DFT results

crystal, symmetry, method, cell volume per atom [Å³/atom], experiment
NbWMo6, P4/mmm, r²SCAN, 16, -
C13H16O2, P2_1, r2SCAN+rVV10, 8, -
Sc(SH)S, Cmc2_1, r2SCAN+rVV10, 20, -
Y3Co2, Pnnm, r²SCAN, 23, volume = 22.86 Å³/atom (diffraction)
Pt2Zn13, P-1, r²SCAN, 14, -
Sr6PtAu5, Cmmm, r²SCAN, 27, -
La4MgIn, C2/m, r²SCAN, 33, -
Li3CoFeO5, C2/m, r2SCAN+U, 8, -
Fe2IrO6, Pnnm, r2SCAN+U, 11, -
Ni3Rh3Ga2, Pmmm, r²SCAN, 13, -
Ba3Pt4Ga4, Cmcm, r²SCAN, 24, -
HfGa4Al, P21/m, r²SCAN, 17, -